Simulation summary

## CaZnV2O7 in #5
DFT (PBEsol) results
volume: 13.1 Å³ per atom

## PbMg5S6 in #156
PET-OMat-S (machine-learned potential) results
volume: 24.9 Å³ per atom

## Rh2ZnNiBi8 in I4/mmm
HSE03 results
volume: 25.3 Å³ per atom

## Hf3ZrCN2 in R3m
DFT (PBEsol) results
volume: 13.4 Å³ per atom

## ScTe in P63/mmc, +0.75% biaxial strain in the (10-10) plane
MACE-MPA-0 (machine-learned potential) results
volume: 25.6 Å³ per atom
experimental value: unstrained ScTe (P63/mmc): volume = 24.71 Å³/atom (293 K, diffraction)

## Pb3Nb2O8 in #166
hybrid DFT (HSE06) results
volume: 16.3 Å³ per atom

## diplatinum silicide (Pt2Si) in #139
hybrid DFT (HSE06) results
volume: 15.3 Å³ per atom
experimental value: volume = 15.49 Å³/atom (diffraction)

## Ba2AlSnP in #11
SG4 results
volume: 33.4 Å³ per atom

## Ar in Im-3m, at 2 GPa
r2SCAN+D3(BJ) results
volume: 29.2 Å³ per atom

## Co5Al in #189
MEAM (force field) results
volume: 11.6 Å³ per atom

## Ti3NbO8 in #65
MACE-MPA-0 (machine-learned potential) results
volume: 9.9 Å³ per atom

## ordered Ta0.5Nb0.5Rh3 in #123
DFT (r2SCAN) results
volume: 14.5 Å³ per atom

## InGa6As5Bi2 in #44, under biaxial strain of +0.75% in the (001) plane
DFT (PBEsol) results
volume: 26.0 Å³ per atom

## strontium metatantalate (SrTa2O6) in #12, under biaxial strain of +1.5% in the (100) plane
SevenNet-l3i5 (machine-learned potential) results
volume: 15.4 Å³ per atom
experimental value: unstrained SrTa2O6 (Pnma): volume = 13.12 Å³/atom (diffraction)

## TiCo2IrSi5 in P3m1, +1% biaxial strain in the (0001) plane
MS-PBEl results
volume: 14.2 Å³ per atom

## CsMg2Zn2As3 in #47
SevenNet-l3i5 (machine-learned potential) results
volume: 25.9 Å³ per atom